Calculated properties

Ba3Ti2O7 (No. 42), -1.5% uniaxial strain along [010] | rigid-ion Morse (force field) (remark: doubtful) | mean atomic volume: 14.2 Å^3/atom
Y2GeS (R-3m) | HSE06 | density of electronic states g(E) within roughly 0.2 eV on either side of the Fermi level: 0.164 states/eV per atom | average vF: 5.647 10⁵ m/s
ordered BiSeI0.5Br0.5 (No. 6) | rVV10 | mean atomic volume: 34.3 Å^3/atom
La4Ag3Zn (P4/mmm) | HSE06 | density of electronic states g(E) within roughly 0.2 eV on either side of the Fermi level: 0.835 states/eV per atom
wurtzite CdSe (No. 186), +2% uniaxial strain along [1-100] | bond-order (force field) | mean atomic volume: 27.8 Å^3/atom; vs observed: unstrained CdSe (P63mc): volume = 28.05 Å³/atom (diffraction)
In3GaAs4 (Pmm2) | r²SCAN | lowest q = 0 optical phonon frequency ν_opt (minus sign if imaginary): 51.24 cm-1 | isotropic average of the lattice thermal conductivity tensor at 300 K: 16.68 W/m·K | Tr(κL)/3 at 300 K with zero isotopic mass variance: 16.72 W/m·K; vs observed: Ga0.25In0.75As (alloy, F-43m): thermal conductivity = 0.08 W/(cm K), or 8 W/(m K) (polycrystal, 300 K)
KI2 (No. 166) | r²SCAN | lowest q = 0 optical phonon frequency ν_opt (minus sign if imaginary): 20.57 cm-1 | one-third of the trace of the high-frequency dielectric tensor: 3.871 | static refractive index n(0) averaged over directions: 1.968
Mg3PCl3 (Pm) | r2SCAN+SOC | E_form: -1.56 eV/atom
Zr2SnN (No. 166) | HSE06 | lowest q = 0 optical phonon frequency ν_opt (minus sign if imaginary): 88.07 cm-1
Ca2Pd3Cu (R-3m) | r²SCAN | electron-phonon resistivity at 300 K: 10.0 μΩ-cm
wolframite-type InTaO4, +0.5% uniaxial strain along [010] | HISS | calculated smallest valence-to-conduction band gap at the same k-point: 6.428 eV
Y2LuFeO (No. 123), at 15 GPa | PBEsol+DMFT | largest local d moment surviving at long times in the paramagnet: 1.890 Bohr magnetons | highest instantaneous on-site magnetic moment of the d electrons: 2.431 Bohr magnetons | mass enhancement m*/m: 3.271
As2Se3 (R-3m), +1.2% biaxial strain in the (0001) plane | optPBE-vdW | mean atomic volume: 24.7 Å^3/atom; vs observed: unstrained As2Se3 (P21/c): volume = 25.93 Å³/atom (diffraction)
ordered In0.25Al0.75P0.5Sb0.5 (No. 8), -1% biaxial strain in the (001) plane | SevenNet-0 (machine-learned potential) | mean atomic volume: 26.1 Å^3/atom
HfTi4MoN6 (No. 123) | mBEEF | density of electronic states g(E) within roughly 0.4 eV on either side of the Fermi level: 0.473 states/eV per atom
Sc3PtRh2Ga3 (P-62m) | PET-OMAD-S (machine-learned potential) | mean atomic volume: 16.5 Å^3/atom
Zr3Te5Se (R3), on the lattice of Pt3Te5Se | BEEF-vdW | density of electronic states g(E) within roughly 0.2 eV on either side of the Fermi level: 0.372 states/eV per atom
Sc2SbTe (R3m) | r²SCAN | mean atomic volume: 25.8 Å^3/atom
CsHBrI (No. 6) | HSE06 | calculated smallest valence-to-conduction band gap at the same k-point: 4.870 eV
EuAgSeF (No. 129) | SOGGA | mean atomic volume: 18.4 Å^3/atom; vs observed: volume = 19.89 Å³/atom (293 K, diffraction)
Li2ZnSiS2Te2 (C2) | GGA-PBEsol | harmonic mean of the directional hole effective masses: 1.123 m₀ | polycrystalline shear modulus in the Voigt-Reuss-Hill approximation: 16.77 GPa | modulus of elasticity (Hill average): 44.10 GPa | Voigt-Reuss-Hill Poisson ratio ν_VRH: 0.315 | polycrystalline longitudinal sound velocity: 3.993 km s⁻¹
GeTe2 (No. 60) | HSE06 | mean atomic volume: 30.7 Å^3/atom
TaW2Ga (No. 123) | GGA-PBEsol | mean atomic volume: 15.8 Å^3/atom
ordered HgSn0.5Si0.5As2 (No. 82), +2% biaxial strain in the (001) plane | r²SCAN | mean atomic volume: 26.7 Å^3/atom
HfZr2CN2 (No. 71) | GAM | mean atomic volume: 12.3 Å^3/atom
MgY3N (Pm-3m) | WC | lowest q = 0 optical phonon frequency ν_opt (minus sign if imaginary): 122.4 cm-1
SrCu2O3 (No. 65), at 15 GPa | r²SCAN | mean atomic volume: 11.6 Å^3/atom
YSbO3 (No. 160), on the lattice of InSbO3 | r²SCAN | nearest-neighbor distance averaged over all atoms: 2.003 Å | ⟨dNN⟩ (Y site, 6-fold coordination): 2.207 Å
ordered Mg0.75Cd0.25S (No. 215), -1.5% uniaxial strain along [001] | HSEsol | calculated smallest valence-to-conduction band gap at the same k-point: 3.696 eV | strain energy per atom: 0.498 meV/atom | uniaxial tensile stress (negative in compression): -0.428 GPa
PtPd2In (No. 123) | GGA-PBEsol | mean atomic volume: 15.7 Å^3/atom
B19 VPt, +3% uniaxial strain along [001] | r²SCAN | a-axis lattice constant: 4.328 Å | cell length b: 2.671 Å | cell parameter along the c axis: 4.921 Å | density ρ: 14.36 g/cm³ | nearest-neighbor distance averaged over all atoms: 2.652 Å | shortest Pt–X distance (X in the first shell): 2.652 Å; vs observed: VPt (Pmma): a = 4.42 Å (on the paper's own axes)
NbIrP (P-62m), on the lattice of ZrIrP | LDA | density of electronic states g(E) within roughly 0.2 eV on either side of the Fermi level: 0.674 states/eV per atom